Task: estimate the DFT-PBEsol result for the magnesium zinc sulfide MgZn<sub>4</sub>S<sub>5</sub> in R3m.
Answer: directional harmonic mean hole mass ⟨1/m<sub>h</sub>*⟩⁻¹ 0.440 m0

Q: What does DFT-PBEsol give for R-Nb<sub>2</sub>O<sub>5</sub> (uniaxial strain ∥ [001]: -3%)?
A: The ΔE vs. the undeformed cell is 10.47 meV per atom and the uniaxial normal stress (compression negative) is -8.555 GPa.

Q: What does r2SCAN+rVV10 give for the tungsten sulfide WS<sub>2</sub> in R-3m?
A: The minimum optical phonon frequency ω<sub>min</sub> at the Γ point (imaginary modes negative) is 221.3 cm^-1.

Q: What does DFT-HSE06 give for Ba<sub>2</sub>MgCdAu<sub>4</sub>Zn<sub>2</sub> in C222?
A: The density of states N(E) averaged over approximately E<sub>F</sub> ± 0.4 eV is 0.398 states/eV per atom and the largest normal-mode wavenumber at the simulation cell's Brillouin-zone center is 228.8 cm^-1.

Task: estimate the HSEsol result for the niobium nitride Nb<sub>4</sub>N<sub>5</sub> in I4/m.
Answer: cell volume per atom 10.9 A^3/atom
Experiment gives it a volume of 11.28 Å³/atom (diffraction).

Task: estimate the RS-DDH+SOC result for Ruddlesden-Popper Ba<sub>2</sub>ZrO<sub>4</sub> in I4/mmm.
Answer: theoretical energy band gap 5.28 eV

Task: estimate the DFT-PBEsol result for the magnesium yttrium nitride MgY<sub>3</sub>N in Pm-3m (remark: without LO-TO splitting).
Answer: highest optical phonon frequency at Γ 348 cm^-1

Task: estimate the PET-OMAD-S (machine-learned potential) result for BeAg₂PbTe₄ in I-42m.
Answer: cell volume per atom 30.2 A^3/atom

Task: estimate the DFT-PBEsol result for the barium gold magnesium silicide BaAuMg<sub>2</sub>Si in I4mm.
Answer: cell volume per atom 23.8 A^3/atom

Q: What does DFT-r2SCAN give for 4H-ZnS (uniaxial strain ∥ [11-20]: -2.4%)?
A: The a is 3.813 angstrom, the lattice parameter c is 12.52 angstrom, the volumetric mass density is 4.177 g/cm³, the average nearest-neighbor distance is 2.322 angstrom, the min. S–1NN distance is 2.321 angstrom and the first-shell S bond distance (max.) is 2.334 angstrom.
When unstrained ZnS (4H, P63mc) is measured, a = 3.814, c = 12.46 Å. When unstrained ZnS (phase not stated) is measured, the density is 4.09 g/cm³ (Irtran 2).

Task: estimate the CHGNet 0.3.0 (machine-learned potential) result for ZnPd<sub>2</sub>Cu intermetallic in Fm-3m (ε<sub>biax</sub> = +0.8% in the (110) plane).
Answer: ΔE vs. the undeformed cell 0.793 meV per atom and mean in-plane stress σ<sub>∥</sub> (positive = tensile) 1.095 GPa

Q: What does DFT-r2SCAN give for monoclinic CdCu<sub>2</sub>GeSSe<sub>3</sub> in Cm, #8 (under 3 GPa pressure) (remark: without LO-TO splitting)?
A: The highest optical phonon frequency at Γ is 361 cm^-1.

Task: estimate the DFT-PBEsol result for chalcopyrite BeGeN<sub>2</sub>.
Answer: E<sub>form</sub> -0.72 eV per atom

Task: estimate the DFT-r2SCAN result for Ba<sub>2</sub>AsCl in P4/mmm.
Answer: cell volume per atom 36.0 A^3/atom

Task: estimate the DFT-r2SCAN result for YBi<sub>3</sub>O<sub>4</sub>Se<sub>2</sub> in Amm2 (ε<sub>biax</sub> = -0.5% in the (001) plane).
Answer: first-shell Se bond distance (max.) 3.852 angstrom and strain perpendicular to the (001) plane 0.328 %

Task: estimate the PET-OMat-S (machine-learned potential) result for the tantalum gallium aluminum carbide Ta<sub>4</sub>GaAlC<sub>2</sub> in P-6m2.
Answer: modulus of rigidity (Hill average) 104.6 GPa, Young's modulus (Voigt–Reuss–Hill average) 264.4 GPa, elastic stiffness constant C<sub>11</sub> 312.2 GPa, elastic stiffness constant C<sub>12</sub> 103.6 GPa, elastic stiffness constant C<sub>13</sub> 141.6 GPa and elastic stiffness constant C<sub>33</sub> 281.4 GPa

Q: What does HSE12s give for V<sub>3</sub>In intermetallic in Cmmm?
A: The cell volume per atom is 15.2 A^3/atom.

Task: estimate the PET-OMAD-S+D3(BJ) (machine-learned potential) result for the zirconium titanium tin sulfide ZrTiSnS<sub>6</sub> in P3m1 (+2% [11-20] uniaxial strain, lateral dimensions fixed).
Answer: ΔE vs. the undeformed cell 3.388 meV per atom and uniaxial normal stress (compression negative) 2.703 GPa

Task: estimate the SevenNet-l3i5 (machine-learned potential) result for KHS in P2<sub>1</sub>/m.
Answer: cell volume per atom 24.1 A^3/atom

Q: What does DFT-PBEsol give for B2 YIn in Pm-3m?
A: The electron-phonon interaction constant lambda is 0.222 and the electronic mean free path at room temperature is 9.302 nm.

Q: What does PET-OMAD-S (machine-learned potential) give for Ta<sub>2</sub>NbGa<sub>2</sub> intermetallic in P4/mbm (constrained to the Ta<sub>2</sub>NbSi<sub>2</sub> lattice)?
A: The minimum optical phonon frequency ω<sub>min</sub> at the Γ point (imaginary modes negative) is 86.29 cm^-1.

Task: estimate the DFT-r2SCAN result for Tl3OCl in C2/m.
Answer: electron band mass 0.36 m0

Q: What does DFT-r2SCAN give for Ca2MgCrO6 in I4/m?
A: The theoretical energy band gap is 0.75 eV.

Task: estimate the DFT-HSE06 result for VNi<sub>2</sub>Sn intermetallic in Fm-3m (constrained to the NbNi<sub>2</sub>Sn lattice).
Answer: density of states N(E) averaged over approximately E<sub>F</sub> ± 0.2 eV 0.505 states/eV per atom, spin polarization near E<sub>F</sub> 22.39 % and largest single-site spin moment (m<sub>max</sub>) 2.257 Bohr magnetons